{"formula": "In8P7As", "sg": "Fmm2", "case": "+2% biaxial strain in the (001) plane, other dimensions held", "xc": "PET-OMAD-S (machine-learned potential)", "elastic strain energy [meV per atom]": 8.734, "mean in-plane stress σ∥ (positive = tensile) [GPa]": 2.584}
{"formula": "rhombohedral graphite (C)", "experiment": "volume 8.74 Å³/atom (diffraction)", "xc": "DFT-LDA", "average volume per atom [Å³ per atom]": 8.5}
{"formula": "NbHg6", "sg": "Fm-3m", "xc": "WC", "average DOS within approximately ±0.2 eV of the Fermi level [states/eV per atom]": 0.890}
{"formula": "AlBNAs", "sg": "P3m1", "xc": "PET-OMat-S (machine-learned potential)", "remark": "doubtful: it includes the strain energy of another functional's geometry", "ΔEf [eV atom⁻¹]": -0.32}